Computed values

With DFT (r2SCAN), we obtain for V2Ga5 (space group P4/mbm) a bulk modulus K of 107 GPa.
Calculations on calcio-olivine (C2S) with hybrid DFT (HSE06) (remark: without LO-TO splitting) yield an ω_max(Γ) of 939 cm-1.
Calculations on NaCrW2O8 (space group P2/c, no. 13) with r2SCAN+U yield a maximum magnetic moment on an individual atom of 2.41 μ_B, a μ0M of 0.00 T and an energy by which FM order is favored over the best competing order of -5 meV per magnetic atom.
With DFT (r2SCAN), we obtain for CdSc2O4 (space group Fd-3m, no. 227) a high-frequency dielectric constant ε∞ (r2SCAN) of 4.19.
Calculations on Cu2BeGeSe4 (space group I-4, no. 82) with DFT (r2SCAN) yield a rigidity modulus of 37 GPa and an elastic modulus (E) of 94 GPa.
Calculations on BaInGeH (space group P3m1, no. 156) with strained cells' stresses (r2SCAN) yield a longitudinal modulus CL as entered in AMSET of 87 GPa.
With Boltzmann equation in the hybrid HSE06, with Mg's mass set to 118.7, we obtain for MgSnP2 (space group I-42d) (temperature: 300, mass of: Mg, mass: 118.7) a κC/(κP + κC) at T = 300 K (phonon BTE, HSE06, mass substitution on one element) of 0.39 %, a four-phonon scattering fraction for heat-carrying phonons at 300 K (BTE, HSE06, one element's mass changed) of 11.4 %, a median mean free path for heat conduction at 300 K from the phonon Boltzmann equation with HSE06 and a modified mass for one element of 437.1 nm, a κL along a at 300 K (HSE06 BTE, one element's mass changed) of 24.23 W m-1 K-1, a lattice thermal conductivity along the b axis at 300 K from the Boltzmann transport equation in HSE06 with the atomic mass of one element changed of 24.23 W m-1 K-1 and a lattice thermal conductivity along the c axis at 300 K (BTE, HSE06) with the atomic mass of one element altered of 26.70 W m-1 K-1.
With DFT (r2SCAN), we obtain for perovskite gadolinium orthogallate a ΔHf of -2.94 eV per atom.
Calculations on Hf2CN (space group P4/mmm, no. 123) with DFT (r2SCAN) yield a density of 13.22 g/cm^3, an energy relative to competing phases of 12 meV per atom, a cohesive energy Ec of 7.84 eV per atom and a DOS at the Fermi level of 0.21 per eV per atom.
With r2SCAN+U, we obtain for Tb2V2O7 (space group Fd-3m, no. 227) (remark: 4f moments left out) a magnetization M of 0.18 Bohr magnetons per atom.
Calculations on sodium monouranate (space group Pbam, no. 55) with DFT (r2SCAN) yield a magnetization M of 0.00 Bohr magnetons per atom.
Calculations on HgIn4As4Se (space group R3m, no. 160) with Boltzmann equation in r2SCAN+rVV10 (remark: without scattering by electrons) yield a κL anisotropy (max/min) at 300 K from the r²SCAN phonon BTE of 3.37, a lattice thermal conductivity along the least conductive direction at 300 K (BTE, r2SCAN) of 1.06 W m-1 K-1 and a r²SCAN+rVV10 κl,avg at T = 300 K of 2.74 W m-1 K-1.
With hybrid DFT (HSE06), we obtain for Bi4Al7CrO18 (space group P2) a calculated direct gap Eg^dir of 3.73 eV.
With DFT (r2SCAN), we obtain for Sc6OsTe2 (space group P-62m) a magnetization M of 0.00 Bohr magnetons per atom.
Calculations on In2SiTe (space group I-42d) with AMSET without the carriers' screening of phonons (r2SCAN's bands fitted to HSE06's, with spin-orbit coupling) yield a hole mobility at 900 K (AMSET) of 44 cm2/V·s, an AMSET-calculated p-type power factor maximized over carrier concentration at 900 K of 32.1 μW/(cm K²), an AMSET-predicted Seebeck coefficient α at nh = 10¹⁹ cm⁻³ and T = 900 K of 411 μV/K, a p-type zT_max at 900 K for an assumed κ_lat of 1.29, an AMSET hole mobility along the second-best axis at 900 K of 46 cm2/V·s and a polar optical phonon scattering rate of holes in the pure crystal at 900 K of 73.1 per ps.
Calculations on niobium subcarbide (space group Pbcn, no. 60) with DFT (r2SCAN) yield a V/N of 14.0 Å³/atom.
With DFT (r2SCAN), we obtain for GdRu3B2 (space group P6/mmm, no. 191) a V/N of 13.2 Å³/atom. As measured, GdRu3B2 (P6/mmm) has a volume of 13.17 Å³/atom (diffraction).
With hybrid DFT (HSE06), we obtain for NdCdAsO (space group P4/nmm, no. 129) (remark: 4f levels left out) a calculated bandgap of 1.75 eV.
Calculations on Sc4AsTe3 (space group P63/mmc, no. 194) (gap: HSE06) with Meep, on r2SCAN+rVV10 yield a reticle-induced offset in best focus between two pitches of 5.7 nm and a photomask dense-line image contrast of 95.8 %.
With DFT (r2SCAN), we obtain for the (122) Mn6Fe2Co surface (space group Amm2, no. 38) an E_surf of 2.10 J/m².
Calculations on the (032) Na2ZnGeO4 surface (space group Pc, no. 7) with r2SCAN+rVV10 (remark: may be polar) yield an E_surf of 0.88 J/m².
With Boltzmann equation in r2SCAN, we obtain for defect chalcopyrite CdGa2S4 (space group I-4) a wave-like tunneling fraction of the lattice thermal conductivity at 300 K from the Boltzmann transport equation with r2SCAN of 0.84 %, a κL anisotropy (max/min) at 300 K from the r²SCAN phonon BTE of 1.01, a lattice thermal conductivity along the least conductive direction at 300 K (BTE, r2SCAN) of 7.21 W m-1 K-1, a mean fractional phonon linewidth at T = 300 K from r²SCAN Boltzmann transport calculations of 1.03 % and an average lattice thermal conductivity at 300 K from the Boltzmann transport equation with r2SCAN of 7.25 W m-1 K-1.
Calculations on Cu2B2SeS3 (space group C2, no. 5) with r2SCAN+rVV10 yield a bulk modulus K of 120 GPa.
With DFT (r2SCAN), we obtain for the (107) Hf2Hg surface (space group I4/mmm, no. 139) an E_surf of 1.68 J/m².
Calculations on gamma-indium monoselenide (space group R3m, no. 160) with ensemble Monte Carlo (on r2SCAN's valleys corrected by HSE06) yield an electron velocity roll-off from the peak field Ep to 2E_p of 34 %, a peak drift velocity vp of electrons of 1.37 10⁷ cm/s, an electric field to reach 90% of the maximum electron drift velocity of 12 kV/cm, an electron drift mobility in the field direction from Monte Carlo simulation of 1400 cm2/V·s, an electric field at peak electron drift velocity of 16 kV/cm and a mean electron energy ⟨E⟩ (F = 100 kV/cm) of 0.708 eV.
Calculations on CuMg2InS4 (space group Pmn21, no. 31) with r2SCAN+rVV10, from the elastic constants yield a compressional wave speed in the polycrystal of 5.35 km/s, a shear-wave speed in the polycrystal of 2.56 km/s and a Debye temperature θD calculated from elastic constants of 306 K.
Calculations on inverse perovskite La3SnN (at: M) with a learned potential, harmonic, on a structure that the potential relaxed and DFT didn't yield a lowest zone-center optical phonon frequency (MLIP, imaginary shown as negative) of 92 cm-1, a highest zone-centre mode wavenumber from an ML force field neglecting LO/TO splitting of 345 cm-1, a lowest vibrational wavenumber among modes that double the unit cell (machine-learned force field, negative when imaginary) of 19 cm-1, a largest imaginary phonon frequency from a machine-learning potential (given as negative, 0 if none) of 0 cm-1, a maximum phonon frequency (machine-learning potential) of 358 cm-1 and a MLIP-predicted mean phonon wavenumber of 141 cm-1.
With DFT (r2SCAN), we obtain for the (0001) Pr2N surface (space group P-3m1, no. 164) an E_surf of 0.72 J/m².
Calculations on Ga6MoO12 (space group R-3, no. 148) with r2SCAN, quasi-harmonic to first order yield an αV/3 at 300 K (r2SCAN) of 10.4 ppm/°C, an average linear thermal expansion coefficient from 300 to 1000 K calculated with r2SCAN of 11.9 ppm/°C, a r2SCAN Grüneisen parameter γ at 300 K of 2.16 and a (∂P/∂T)_V at 300 K (r2SCAN) of 6.77 MPa/K.
Calculations on MgGa2GeN4 (space group I-42m, no. 121) with DFT (r2SCAN) yield a high-frequency dielectric constant ε∞ (r2SCAN) of 5.11.
Calculations on Na4WO5 (space group P-1, no. 2) with TASK yield a calculated offset of the lowest direct gap above the band gap from the TASK meta-GGA of 0.01 eV.
Calculations on the (01-18) surface of Ta5Ga2C3 (space group R-3m) with DFT (r2SCAN) yield a work function φ of 3.87 eV.